First-principles data

[DFT (r2SCAN)] AsGe₂Ti₃Zr₃ [P-62m], +2% (0001) biaxial strain: a-axis length = 7.182 Å, length of lattice vector c = 3.687 Å, mass per unit volume = 6.426 g/cm^3, average nearest-neighbour interatomic distance = 2.708 Å, min. Ge–1NN distance = 2.737 Å, distance from Ge to its farthest first-shell neighbor = 2.860 Å
[DFT (r2SCAN)] CuAgGa2Br8 [C2], at 1.5 GPa: a-axis length = 7.931 Å, cell length b = 10.70 Å, length of lattice vector c = 8.039 Å, mass per unit volume = 4.624 g/cm^3, average nearest-neighbour interatomic distance = 2.373 Å, min. Ag–1NN distance = 2.633 Å
[r2SCAN+rVV10] WMo3S6Te2 [P3m1]: a-axis length = 3.259 Å, length of lattice vector c = 25.85 Å, mass per unit volume = 6.420 g/cm^3, average nearest-neighbour interatomic distance = 2.464 Å
[DFT (r2SCAN)] rock-salt AgCl [Fm-3m], uniaxial [111] strain of -0.8%: a-axis length = 5.544 Å, mass per unit volume = 5.588 g/cm^3, average nearest-neighbour interatomic distance = 2.772 Å, min. Cl–1NN distance = 2.772 Å, distance from Cl to its farthest first-shell neighbor = 2.772 Å, average transverse strain = 0.357 % [observed: unstrained AgCl (Fm-3m): a = 5.55 Å; unstrained AgCl (cerargyrite, Fm-3m): density 5.56 g/cm³ (given as specific gravity)]
[hybrid DFT (HSE06)] Ag3VS3Se [R3m]: a-axis length = 8.754 Å, length of lattice vector c = 10.29 Å, mass per unit volume = 4.011 g/cm^3, average nearest-neighbour interatomic distance = 2.334 Å
[DFT (r2SCAN)] Co₃Hf₂Ir [R-3m] (remark: doubtful: the cells may be in different spin or electronic states, so their differences needn't come from the stated change): a-axis length = 4.791 Å, length of lattice vector c = 13.21 Å
[DFT (r2SCAN)] Hf2AlSi2 [Immm]: a-axis length = 3.846 Å, cell length b = 5.561 Å, length of lattice vector c = 7.755 Å, mass per unit volume = 8.815 g/cm^3, average nearest-neighbour interatomic distance = 2.555 Å, min. Hf–1NN distance = 2.765 Å
[DFT (r2SCAN)] CaMg₃ [P6₃/mmc]: a-axis length = 6.834 Å, length of lattice vector c = 5.298 Å, mass per unit volume = 1.751 g/cm^3, average nearest-neighbour interatomic distance = 3.266 Å
[DFT (r2SCAN)] zinc-blende InP [F-43m]: a-axis length = 5.907 Å, mass per unit volume = 4.699 g/cm^3, average nearest-neighbour interatomic distance = 2.558 Å, minimum pair distance r_min around In sites = 2.558 Å [observed: a = 5.87 Å (300 K), density 4.78 g/cm³ (zincblende)]
[DFT (r2SCAN)] Ge₄MoW [Cmmm]: a-axis length = 4.696 Å, cell length b = 8.184 Å, length of lattice vector c = 4.698 Å, mass per unit volume = 10.49 g/cm^3, average nearest-neighbour interatomic distance = 2.666 Å
[DFT (r2SCAN)] cubic Cl₃MgRb: a-axis length = 5.005 Å, mass per unit volume = 2.862 g/cm^3, average nearest-neighbour interatomic distance = 2.710 Å, min. Rb–1NN distance = 3.539 Å, distance from Rb to its farthest first-shell neighbor = 3.539 Å [observed: Cl3MgRb (6H, P63/mmc): density 2.77 g/cm³ (single crystal)]
[DFT-PBEsol] PtTi [Cmcm]: a-axis length = 2.824 Å, cell length b = 9.982 Å, length of lattice vector c = 4.397 Å, mass per unit volume = 13.02 g/cm^3, average nearest-neighbour interatomic distance = 2.588 Å
[DFT (r2SCAN)] Ca₂GeP₂ [Cmc2₁]: a-axis length = 3.815 Å, cell length b = 19.00 Å, length of lattice vector c = 6.204 Å, mass per unit volume = 3.171 g/cm^3, average nearest-neighbour interatomic distance = 2.593 Å, Ge–neighbour distance averaged over the 3 closest atoms = 2.418 Å
[DFT (r2SCAN)] As₆CdGe₃Zn₂ [C2]: a-axis length = 12.93 Å, cell length b = 5.683 Å, length of lattice vector c = 8.129 Å, mass per unit volume = 5.372 g/cm^3, average nearest-neighbour interatomic distance = 2.454 Å, β (conventional cell) = 109.6 °
[DFT (r2SCAN)] Al₄AsP₃ [R3m], -0.5% (0001) biaxial strain: a-axis length = 3.885 Å, length of lattice vector c = 38.36 Å, mass per unit volume = 2.739 g/cm^3, average nearest-neighbour interatomic distance = 2.376 Å, min. P–1NN distance = 2.368 Å, distance from P to its farthest first-shell neighbor = 2.376 Å
[DFT (r2SCAN)] B₂Mn₂Si [Cmmm]: a-axis length = 2.894 Å, cell length b = 10.64 Å, length of lattice vector c = 2.711 Å, mass per unit volume = 6.348 g/cm^3, average nearest-neighbour interatomic distance = 1.980 Å, min. Si–1NN distance = 2.193 Å